Calculated properties

Crystal, Space group, Case, Method, Cell volume per atom [A^3/atom], measured
Y2STe2, P-6m2, -, MACE-MPA-0 (machine-learned potential), 34.8, -
Sn2SeTe, R-3m, -, LDA, 28.0, -
beta-strontium disilicide, -, "(110) biaxial strain, ε = -1.5%", PET-OMat-S (machine-learned potential), 22.6, unstrained SrSi2 (I41/amd): volume 22.63 Å³/atom (diffraction)
GeBiSbTe4, I-4m2, -, SevenNet-0 (machine-learned potential), 33.7, -